Simulation summary

formula	space group	case	theory	remark	result	experimental value
ScAlO3	R3c, rhombohedral	neutral Al-on-Sc antisite (Al_Sc), 40-atom cell, chemical potentials of the pure elements	PBE+D2	doubtful: it includes the strain energy of another functional's geometry	formation energy E_f 1.5 eV	-
epsilon-InSe	P-6m2, hexagonal	Ge-for-In substitution (Ge_In) (site 2 of 2), (0001)-oriented, in-plane biaxial strain of +1.5%, 1 of 16 sites doped	PBEsol+D3(BJ)	doubtful: the moment doesn't fit the electron count, so bands are partly filled on this k-mesh	theoretical gap between the highest occupied and lowest unoccupied levels 0.000 eV	-
MoSeS	C2/m, monoclinic	2D sheet, 1-layer slab	r2SCAN meta-GGA	-	theoretical bandgap 1.8 eV	MoSeS (P3m1): optical gap 1.68 eV (film, 1 layer, photoluminescence)
ordered Ge0.5Si2.5N4	R-3m, rhombohedral	neutral Si vacancy defect (v_Si) (4-fold site), 28 atoms per supercell	DFT (PBEsol)	doubtful	theoretical widest band gap in the vicinity of the Fermi level 1.920 eV	-
CuPt-ordered GaAs0.5Sb0.5	R3m, rhombohedral	-	RPBE	doubtful	DOS near EF (about ±0.2 eV) 0.019 states/eV per atom	-
ordered W0.25Mo0.75Se0.5Te1.5	Pm, monoclinic	neutral Te-on-Se antisite (Te_Se) (next to 1 Mo and 2 W), 24 atoms per supercell	HSE06 hybrid DFT	-	theoretical widest band gap in the vicinity of the Fermi level 1.182 eV; theoretical gap between the highest occupied and lowest unoccupied levels 1.182 eV	-
ordered CdSe0.75S0.25	P-43m, cubic	-	DFT (PBEsol)	-	θD from elastic constants 188.4 K	-
Se7S	Cm	-	rev-vdW-DF2	-	DOS near EF (about ±0.4 eV) 0.498 states/eV per atom; mixing energy relative to Se and S in the Pbam structure 13.39 meV per atom	-
FeNiB2	P21/m, monoclinic	(010) face, 9.0 Å thick film	DFT (PBE)	doubtful: it includes the strain energy of another functional's geometry	E_surf 2.9 J/m^2	-
Zr2InC MAX phase	-	Al-for-In substitution (Al_In), x_Al = 25%	DFT (PBEsol)	-	DOS near EF (about ±0.4 eV) 0.354 states/eV per atom	-
NbS2	-	sheet	DFT (PBE)	-	max. Γ phonon freq. (computed cell) 378.0 cm⁻¹	-
ordered In0.8Ga0.2As	R3m, rhombohedral	neutral As vacancy defect (v_As) (site 1 of 5), 30 atoms per supercell	DFT (PBEsol)	-	average displacement of first-nearest-neighbor atoms away from the defect site -0.346 angstrom; largest displacement magnitude among host-lattice atoms 0.367 angstrom	-